With hybrid DFT (HSE06), we obtain for monoclinic Cs2GeSe4 in No. 12 a theoretical direct band gap of 2.74 eV.

Calculations on K2PdF4 in I4/mmm with DFT (r2SCAN) yield a theoretical direct band gap of 2.01 eV.

Calculations on Pb4SBr6 in Imm2 with hybrid DFT (HSE06) yield a theoretical direct band gap of 2.98 eV.

With hybrid DFT (HSE06), we obtain for α-zirconium nitride iodide in No. 59 a theoretical direct band gap of 2.16 eV.

With hybrid DFT (HSE06), we obtain for tetragonal Ag2BaSe4Si in No. 121 a theoretical direct band gap of 1.84 eV.

Calculations on TlAgF4 in I-4m2 with hybrid DFT (HSE06) yield a theoretical direct band gap of 2.15 eV.

With hybrid DFT (HSE06), we obtain for monoclinic ClO4SSc in No. 15 a theoretical direct band gap of 5.95 eV.

With hybrid DFT (HSE06), we obtain for KHBOF3 in P21 a theoretical direct band gap of 8.60 eV.

With hybrid DFT (HSE06), we obtain for hexagonal O2Sc2Se in No. 194 a theoretical direct band gap of 2.81 eV.

With hybrid DFT (HSE06), we obtain for monoclinic Ba2SbTe in No. 12 a theoretical direct band gap of 0.56 eV.

With hybrid DFT (HSE06), we obtain for rhombohedral As2Ba3O4 in No. 160 a theoretical direct band gap of 2.07 eV.

With DFT (r2SCAN), we obtain for monoclinic AgF6SbSe2 in No. 15 a theoretical direct band gap of 1.99 eV.

Calculations on hexagonal LuAP (LuAlO3) in No. 194 with hybrid DFT (HSE06) yield a theoretical direct band gap of 5.66 eV, a density of 7.32 g/cm³ and an energy relative to the most stable decomposition products of 84 meV per atom. Experimentally, LuAlO3 (Pnma) has a density of 8.4 g/cm³ (298 K, Ce-activated).

With r²SCANh, we obtain for cubic Fr2GeH6 in No. 225 a theoretical direct band gap of 2.68 eV and a density of 5.14 g/cm³.

Calculations on Cs2Zn3S4 in Ibam with hybrid DFT (HSE06) yield a theoretical direct band gap of 3.90 eV, a density of 4.15 g/cm³ and an energy relative to the most stable decomposition products of -31 meV per atom. Experiment gives Cs2Zn3S4 (Ibam) a density of 4.22 g/cm³ (Cs2Mn3S4 type, directly measured density).

Calculations on monoclinic AsClO4Th in No. 12 with hybrid DFT (HSE06) yield a theoretical direct band gap of 5.67 eV.

Calculations on monoclinic Fe2S3Se in No. 4 with hybrid DFT (HSE06) yield a theoretical direct band gap of 1.87 eV.

Calculations on LiNiN in Pmc21 with DFT (r2SCAN) yield a theoretical direct band gap of 0.69 eV.

With r²SCAN+rVV10, we obtain for triclinic Ba2P2PoS5 in No. 2 a theoretical direct band gap of 1.89 eV.

With hybrid DFT (HSE06), we obtain for hexagonal B2BaF2O3 in No. 185 a theoretical direct band gap of 8.79 eV.

With hybrid DFT (HSE06), we obtain for rhombohedral Ga7Sb5Te3 in No. 160 a theoretical direct band gap of 0.90 eV.

With hybrid DFT (HSE06), we obtain for tetragonal FMnO3Sr2 in No. 129 a theoretical direct band gap of 2.99 eV and a density of 5.13 g/cm³.

With DFT (r2SCAN), we obtain for δ1-lithium zinc phosphate a theoretical direct band gap of 4.94 eV.

With hybrid DFT (HSE06), we obtain for rhombohedral TlAgF6 (thallium silver fluoride) in No. 148 a theoretical direct band gap of 2.59 eV.

With hybrid DFT (HSE06), we obtain for CsAu3Te2 in P63/mmc a theoretical direct band gap of 1.80 eV.

With hybrid DFT (HSE06), we obtain for IrTeI in C2/m a theoretical direct band gap of 1.48 eV.

Calculations on orthorhombic La2CrO6 (lanthanum chromium oxide) in No. 68 with hybrid DFT (HSE06) yield a theoretical direct band gap of 3.13 eV. In experiments on La2CrO6 (C2/c), the band gap is 2.39 eV (powder, diffuse reflectance absorption edge).

Calculations on orthorhombic BrLuO2Pb in No. 63 with hybrid DFT (HSE06) yield a theoretical direct band gap of 4.44 eV.

Calculations on triclinic H3NaO8S2 in No. 1 with r²SCAN+rVV10 yield a theoretical direct band gap of 6.48 eV.

Calculations on orthorhombic RbLaCdTe3 (rubidium lanthanum cadmium telluride) in No. 63 with hybrid DFT (HSE06) yield a theoretical direct band gap of 2.40 eV.

With r²SCAN+U, we obtain for CaCrO3 in Pnma a theoretical direct band gap of 0.50 eV.

Calculations on BeCN2 in I-4m2 with DFT (r2SCAN) yield a theoretical direct band gap of 4.59 eV.